{"compound": "La2NiO4", "space_group": "I4/mmm", "method": "r²SCAN+rVV10", "largest atomic moment [μB]": 1.50, "magnetisation [T]": 0.00, "lead of parallel spins over the best other order [meV per magnetic atom]": -212, "observed": "La2NiO4 (P42/ncm): ordered moment = 1.7 μB (for Ni, roughly)"}
{"compound": "Fe-Ga-Sn compound Fe6GaSn", "space_group": "Fm-3m", "method": "PBE", "density [g/cm³]": 8.36, "energy above competing phases [meV/atom]": 65, "cohesive energy [eV/atom]": 4.41, "states at Fermi level [per eV per atom]": 0.48}
{"compound": "sodium bismuth iron oxide NaBiFe2O5", "space_group": "P4/mmm", "method": "r²SCAN+rVV10", "formation energy [eV/atom]": -1.62}
{"compound": "palladium molybdenum fluoride PdMoF7", "space_group": "Imma", "method": "r²SCAN+U", "calculated least direct gap [eV]": 1.17}
{"compound": "technetium manganese boride Tc2MnB3", "space_group": "Cmcm", "method": "r2SCAN", "bulk modulus [GPa]": 293}
{"compound": "alpha-BiF3", "method": "r2SCAN", "formation energy [eV/atom]": -2.40, "observed": "formation enthalpy = -904 kJ/mol (cubic)"}
{"compound": "KCaP3O9", "space_group": "P-6c2", "method": "r2SCAN", "density [g/cm³]": 2.50, "energy above competing phases [meV/atom]": 1, "cohesive energy [eV/atom]": 5.39}
{"compound": "GeSi2O6", "space_group": "C2", "method": "PBE", "net magnetic moment [μB/atom]": 0.00}
{"compound": "Cs2SiSb2", "space_group": "Ibam", "method": "HSE06", "calculated band gap [eV]": 1.20}
{"compound": "NbNiPt", "space_group": "Imm2", "method": "r2SCAN", "shear modulus [GPa]": 78.7, "Young's modulus [GPa]": 213}
{"compound": "CsScS2", "space_group": "I-42d", "method": "HSE06", "calculated least direct gap [eV]": 3.97}
{"compound": "gallium chromium selenide GaCrSe2", "space_group": "R-3m", "method": "PBE", "largest atomic moment [μB]": 2.97, "magnetisation [T]": 0.43, "size of the spin polarisation at Fermi level [%]": 88, "lead of parallel spins over the best other order [meV per magnetic atom]": 20}
{"compound": "Ca2LuSbO6", "space_group": "P21/c", "method": "PBE", "formation energy [eV/atom]": -2.66}
{"compound": "LiBS2", "space_group": "I-42d", "method": "r2SCAN", "bulk modulus [GPa]": 74}
{"compound": "Lu-Pt compound Lu5Pt3", "space_group": "P63/mcm", "method": "r2SCAN", "formation energy [eV/atom]": -1.11}
{"compound": "V-Ru-Rh compound VRu2Rh", "space_group": "Cmcm", "method": "r2SCAN", "volume [Å³/atom]": 13.5}
{"compound": "Cs2TiVCl6", "space_group": "P-3m1", "method": "r²SCAN+U", "volume [Å³/atom]": 28.8}
{"compound": "cesium tin fluoride Cs2SnF6", "space_group": "P-3m1", "method": "r²SCAN+rVV10", "formation energy [eV/atom]": -3.07}
{"compound": "Ta2CBr2", "space_group": "R-3m", "method": "r²SCAN+rVV10", "formation energy [eV/atom]": -0.65}
{"compound": "La2NiRhO6", "space_group": "P21/m", "method": "r²SCAN+U", "volume [Å³/atom]": 12.3}
{"compound": "lanthanum germanide LaGe", "space_group": "Cmcm", "method": "r2SCAN", "bulk modulus [GPa]": 65}
{"compound": "potassium magnesium silicide K6MgSi8", "space_group": "R-3c", "method": "HSE06", "calculated least direct gap [eV]": 2.28}
{"compound": "UFeB4", "space_group": "Pbam", "method": "r2SCAN", "volume [Å³/atom]": 9.6}
{"compound": "NaBaPO4", "space_group": "P3m1", "method": "HSE06", "calculated least direct gap [eV]": 6.47, "density [g/cm³]": 4.26, "observed": "NaBaPO4 (phase not stated): density = 4.27 g/cm³ (Eu-doped)"}